First-principles data

[AM05] orthorhombic tridymite (silicon dioxide) (space group C222_1): theoretical E_g^dir = 5.719 eV; vs measured: SiO2 (P42/mnm): optical gap = 8.75 eV (single crystal, 290 K, optical absorption threshold)
[PBE0@PBE] MgSr2H6 (space group P-3m1), (10-10) face, 18.7 Å film: theoretical E_g^dir = 3.150 eV
[DFT-PBEsol] ordered ZnS0.8Te0.2 (space group I-4m2), (1 0 0) face, 3.9 Å film (remark: doubtful: the cells may differ in a second way, such as a distortion that only some of them made, so their differences needn't come from the stated change): theoretical E_g^dir = 1.742 eV
[HSE06@PBE] BPC2 (space group P2221), (110) surface, 11.4 Å film: theoretical E_g^dir = 0.816 eV
[r2SCAN+D3(BJ)] W2MoS6 (space group Cm), 2D form, 1 layer: theoretical E_g^dir = 1.813 eV
[DFT (LDA)] ordered MoSe1.25S0.75 (space group Cm), 2D form, 1 layer: theoretical E_g^dir = 1.557 eV
[vdW-DF-C09] Ga2Al3P4As (space group R3m), (11-20) surface, 7.8 Å film: theoretical E_g^dir = 1.489 eV
[DFT (LDA)] Sn4GeS3Te2 (space group R3m), (0 1 0) face, 6.2 Å film: theoretical E_g^dir = 0.560 eV
[DFT-HSE06] rock-salt lead(II) telluride (space group Fm-3m), (0 0 1) face, 13.1 Å film: theoretical E_g^dir = 1.633 eV; vs measured: bulk PbTe (rocksalt, Fm-3m): smallest direct gap = 0.32 eV (300 K)
[PBE+U] Mg3Zn2O5 (space group C2/m): theoretical E_g^dir = 3.203 eV
[PBE0@PBE] antimonselite (antimony triselenide): theoretical E_g^dir = 1.882 eV; vs measured: smallest direct gap = 1.17 eV (orthorhombic, 298 K)
[HSE06@PBE] zinc-blende gallium(III) arsenide, (1 1 0) face, 10.1 Å film: theoretical E_g^dir = 1.677 eV; vs measured: bulk GaAs (F-43m): band gap = 1.42 eV (300 K, bulk)